Computed values

At the PBEsol level, Ir4Co2Ru3 in Immm shows a volume of 13 Å³/atom.
At the r2SCAN level, Au3Ag3In2 in P3m1 (remark: doubtful: it includes the strain energy of another functional's geometry) shows a formation energy of 0.0 eV/atom.
At the r²SCAN+SOC level, the (110) surface of Co2ZnGe in P4/mmm (4.0 Å film) shows a density of states within about 0.2 eV of the Fermi level of 0.725 states/eV per atom, a largest spin moment on one atom of 1.625 μB and a largest orbital moment on one atom, in size of 0.080 μB.
At the r²SCAN+SOC level, the (11-20) surface of Sc4InSnC2 in P-6m2 (8.3 Å film) shows a work function of 3.1 eV.
At the PBEsol level, Zn_Co (5-fold site) in YCo2Ge2 in Cmme (1 in every 12 substituted) shows a substitution energy of 0.4 eV.
At the r2SCAN level, SrNi2Ga2 in Fddd shows a formation energy of -0.4 eV/atom.
According to r²SCAN+D3(BJ)-ATM, Pu2TaRh9 in P-3m1 has a volume of 15 Å³/atom.
According to PET-MAD-S 1.6 (machine-learned potential), ReB2-type WB2 has a volume of 9 Å³/atom. As measured, WB2 (P6/mmm) has a volume of 8.03 Å³/atom (diffraction).
At the r2SCAN level, U2MoWN8 in I4/mmm shows a density of 11.00 g/cm³, a mean distance to the nearest neighbour of 2.170 Å, a lattice constant a of 5.089 Å, a lattice constant c of 10.12 Å, a mean distance from W to its 8 nearest neighbours of 2.155 Å and a mean distance from Mo to its 8 nearest neighbours of 2.174 Å.
According to PET-OMAD-S (machine-learned potential), Pd_Nb⁰ in TiNbPdZn in P4mm (32-atom cell, μi = μi(pure element)) has a formation energy of -0.6 eV.
At the LDA level, Cd_i⁰ in K2CdSn in Cmcm (32-atom cell, μi = μi(pure element)) (remark: doubtful: it includes the strain energy of another functional's geometry) shows a formation energy of 0.7 eV.
At the r²SCAN+D3(BJ)-ATM+SOC level, the (110) TaPtCuZn surface in F-43m (8.7 Å slab) (remark: doubtful: it includes the strain energy of another functional's geometry) shows a surface energy of 2.3 J/m2.